the B4 Fe3 O12 Sm1 (011̄2) surface [No. 155] (terminated by half a plane of O over FeB, half a plane of O and O) was studied in r²SCAN+U (remark: 4f levels left out), where its position of filled surface states above the valence band edge equals 0.48 eV, its surface LUMO depth below the bulk conduction band minimum equals 0.37 eV and its average surface stress (fxx + fyy)/2 (positive in tension) equals 1.7 N/m. Interstitial H in Ca2 O8 Ti3 [No. 12] was studied in HSE (remark: further charges may be stable), where its (1+/0) level relative to the valence band maximum equals 3.88 eV and its (1+/0) level's depth below the conduction band minimum equals 0.54 eV. Within r²SCAN, the O7 P2 Si1 (0001) surface [No. 176] (terminated by half a plane of Si over 3 O, from the bulk band edges) is found to have an EA of 3.1 eV. Br incorporated on the S sublattice in H10 N6 P2 S1 [No. 14] was studied in r²SCAN+rVV10 with HSE06 band edges, where its (0/1-) level relative to the valence band maximum equals 3.04 eV and its (0/1-) level's depth below the conduction band minimum equals 2.61 eV. Within r²SCAN, the C15b Laves phase MgCu₄Sn (110) surface (terminated by half a plane of Cu over MgCu₂Sn) is found to have an E_surf of 1.4 J/m^2. B2 Cu2 O6 Sr1 [No. 121] was studied in r²SCAN, where its average volume per atom equals 12 Å³/atom. Experiment gives it a volume of 12.21 Å³/atom (100 K, diffraction). Within r²SCAN+rVV10 with HSE06 band edges, Tb incorporated on the Mg sublattice in ordered MgTe₀.₂₅Se₀.₇₅ [No. 160] (3a site, fractional coordinates 0, 0, 0.49, growth limit where the defect forms most readily) (remark: further charges may be stable) is found to have a formation energy (EF = Eg/2) of 0.70 eV. Within r²SCAN with HSE06 band edges, a Te antisite on the Y site in O12 Te1 Y6 [No. 148] (remark: further charges may be stable) is found to have a spectral width of the emission at T = 300 K (e⁻ capture, initial q = +2) of 0.70 eV. Within r²SCAN, the Ni4 Sc5 Zr1 (100) surface [No. 123] (terminated by ZrNi₄ over 5 Sc and, on the other side, terminated by 5 Sc over ZrNi₄) is found to have an average surface energy of the two slab faces of 1.84 J/m^2 and an average isotropic surface stress (positive = tensile) of 0.9 N/m. Within r²SCAN+U, a chemically disordered alloy of V₀.₇₅Mn₀.₂₅O₂ [No. 62] is found to have a ΔEf of -2.3 eV per atom. SnS [Cmc21] was studied in r²SCAN+rVV10, where its E_exf per unit area equals 30.4 meV/Å^2, its exfoliation energy equals 131 meV per atom and its depth of the monolayer valence band maximum below the vacuum level equals 4.95 eV. In vacancy in CaIn2S4 [Cccm] was studied in HSE, where its (3+/2+) level relative to the valence band maximum equals 0.42 eV, its (3+/2+) level's depth below the conduction band minimum equals 2.69 eV, its (2+/1+) level relative to the valence band maximum equals 0.83 eV, its (2+/1+) level's depth below the conduction band minimum equals 2.28 eV, its (1+/1-) level relative to the valence band maximum equals 1.57 eV and its (1+/1-) level's depth below the conduction band minimum equals 1.54 eV. A vacancy of Hf next to interstitial Li in monoclinic HfO2 [P21/c] was studied in r²SCAN (remark: the atom fills the vacancy; v_Hf(-4) may not be converged), where its E_bind ((v_Hf–Liᵢ)′′′ formed from v_Hf′′′′ + Liᵢ•, positive means attraction) equals 3.89 eV. N incorporated on the S sublattice in Ag3 Nb1 S2 Se2 [No. 35] was studied in DD-RSH-CAM (remark: further charges may be stable), where its (0/1-) level relative to the valence band maximum equals 0.92 eV and its (0/1-) level's depth below the conduction band minimum equals 2.06 eV. Within r²SCAN, the eta-Nb₃Fe₃N (100) surface (terminated by half a plane of Nb over Nb) is found to have an E_surf of 3.0 J/m^2. Within r²SCAN+rVV10 with HSE06 band edges, interstitial H in sphalerite-type CdSe (at the chemical potential limit most favorable to the defect) is found to have a defect formation energy ΔHD,q (q = +1, EF = EV) of 0.69 eV, a defect formation energy ΔHD,q (q = 0, EF = EV) of 2.19 eV and a defect formation energy ΔHD,q (q = -1, EF = EV) of 3.79 eV. Within r²SCAN with HSE06 band edges, Sb vacancy in SrCuSbOSe2 [P21/m] (remark: further charges may be stable) is found to have a (1+/1-) level relative to the valence band maximum of 0.42 eV, a (1+/1-) level's depth below the conduction band minimum of 1.44 eV, a (1-/3-) level relative to the valence band maximum of 0.74 eV and a (1-/3-) level's depth below the conduction band minimum of 1.12 eV. the B6 Co21 Nb2 (100) surface [No. 225] (terminated by half a plane of Nb over B) was studied in r²SCAN, where its shift of the outer Nb atoms toward the vacuum, relative to the slab midplane equals -0.28 Å. Within r²SCAN, the O8 Ru3 Ti1 (011) surface [No. 71] (terminated by O over O and 2 Ru and, on the other side, terminated by 2 O over TiRu) is found to have an average surface energy of the two slab faces of 1.50 J/m^2 and an average isotropic surface stress (positive = tensile) of -0.1 N/m. Mn3 Sn2 [No. 62] was studied in r²SCAN, where its average volume per atom equals 18 Å³/atom. Within r²SCAN+rVV10 with HSE06 band edges, Sr vacancy in Sr5P8 [C2/m] (site 2a at 0 0 0, in the growth that favours it most) is found to have a defect formation energy ΔHD,q (q = -2, EF = EV) of 4.04 eV. Within RPA+ on HSE06's orbitals, Mo migration by the interstitial mechanism in In2O3 (bixbyite, charge +6) (remark: r2SCAN's barrier changed by -0.56 eV from the smaller supercell to the larger, so it may not be converged in the cell's size; In r2SCAN another form that isn't compact lies up to 0.7 eV below the one that the barrier counts from; The lowest form's or the saddle's largest moves, in the smaller cell and then in HSE06, add up to over 0.8 Å, so HSE06's value is less sure; r2SCAN's value in the smaller cell, where this and the later corrections are taken, differs from the larger cell's by 0.56 eV; this method missed its lab check) is found to have a 3D migration barrier of 2.30 eV. Sr on Sc's site in Sr2ScGaS5 [Cmc21] (in the growth that favours it most) was studied in r²SCAN with HSE06 band edges (remark: further charges may be stable), where its formation energy (EF = Eg/2) equals 0.77 eV. Within r²SCAN, the Ir1 Mg4 Pd1 Si2 (101̄0) surface [No. 187] (terminated by Mg₂Pd over Mg₂Ir) is found to have an electron work function of 3.6 eV.